Calculated properties

We ran HSE12 on Cu3AsS4 (space group P-43m) (remark: doubtful) and found that its computed band gap is 0.82 eV. Experimentally, Cu3AsS4 (Pmn21) has a band gap of 1.24 eV.
We ran r2SCAN meta-GGA on MoNi5 (space group P4/mmm, No. 123) (remark: doubtful: two programs disagree under PBEsol) and found that its lattice constant c is 10.62 Å.
When In4AlNSb4 (space group R3m, No. 160) is calculated with PET-MAD-S 1.6 (machine-learned potential), the lowest optical phonon at the zone centre (negative if imaginary) is -217.7 cm⁻¹.
We ran DFT-LDA on CdHg3Te4 (space group I-42m, No. 121) (at 2 GPa) and found that its computed band gap is 0.00 eV.
When V3MoW (space group Cmcm) is calculated with HSE06 hybrid DFT, the volume is 14.0 Å³/atom.
When InBSb2 (space group P-4m2, No. 115) is calculated with r2SCAN meta-GGA, the volume is 25.8 Å³/atom.
When Ba3MoO6 (space group C2/m) (+2% biaxial strain in the (010) plane, other dimensions held) is calculated with r2SCAN meta-GGA, the lowest optical phonon at the zone centre (negative if imaginary) is 66.52 cm⁻¹, the mean electronic relative permittivity is 4.402 and the long-wavelength refractive index (mean over directions) is 2.098.
When CdSb2 (space group P43212) is calculated with HSE06 hybrid DFT, the computed band gap is 1.16 eV.
We ran MACE-MPA-0 (machine-learned potential) on Ta2Nb2NiPd (space group P4mm, No. 99) and found that its highest zone-centre vibration of the computed cell is 214.6 cm⁻¹ and its energy of mixing from TaNbPd and TaNbNi in the P4/nmm structure is 15.73 meV/atom.
When AuAlTe2 (space group R-3m, No. 166) is calculated with r2SCAN meta-GGA, the volume is 29.7 Å³/atom.
We ran DFT-LDA on Ca6Te2S3Se (space group C2, No. 5) and found that its hole mass (harmonic mean over directions) is 0.421 m_e.
We ran r2SCAN+D3(BJ) on GeF4 (space group I-43m) and found that its volume is 15.1 Å³/atom. Experimentally, it has a volume of 16.50 Å³/atom (diffraction).
When Al3B3As4Sb2 (space group P3m1, No. 156) (biaxially strained by -0.75% in the (0001) plane) is calculated with AM05, the volume is 19.6 Å³/atom.
When ScTlTe3 (space group Cmc2_1, No. 36) is calculated with rVV10, the formation energy is -0.57 eV/atom.
When SrHg3Ga (space group I4mm, No. 107) (+1.5% uniaxial strain parallel to [100]) is calculated with HSE06 hybrid DFT, the volume is 25.9 Å³/atom.
When TlKHgTe (space group F-43m) is calculated with mBJ (remark: doubtful), the hole mass (harmonic mean over directions) is 1.475 m_e.
We ran DFT (PBEsol) on WIr5Al4 (space group P4/mmm) and found that its formation energy is -0.78 eV/atom.
When HgMn3STe3 (space group Amm2) is calculated with r2SCAN meta-GGA (remark: not the ground state), the net magnetic moment is 1.87 μB/atom.
When TaRh2 (space group Cmcm, No. 63) (at the lattice parameters of TaPt2) is calculated with DFT (PBEsol), the computed band gap is 0.00 eV.
When BaLaRh2Ge2 (space group P4mm, No. 99) is calculated with BEEF-vdW, the volume is 24.4 Å³/atom.
We ran r2SCAN meta-GGA on Ag6Si (space group C2/m) and found that its density of states within about 0.2 eV of the Fermi level is 0.242 states/eV per atom.
We ran PBEsol+D3(BJ) on Al4PAs3 (space group P-4m2, No. 115) (biaxially strained by +3% in the (001) plane) and found that its energy relative to the unstrained cell is 12.75 meV/atom and its mean in-plane stress, positive in tension is 3.049 GPa.
When La2AlCd (space group P4/mmm, No. 123) is calculated with r2SCAN meta-GGA, the formation energy is -0.39 eV/atom.
We ran HSE06 hybrid DFT on TiTaNi2Al4 (space group Pmm2, No. 25) (-3% uniaxial strain parallel to [001]) and found that its density of states within about 0.2 eV of the Fermi level is 0.385 states/eV per atom, its energy relative to the unstrained cell is 8.633 meV/atom and its uniaxial stress, positive in tension is -6.434 GPa.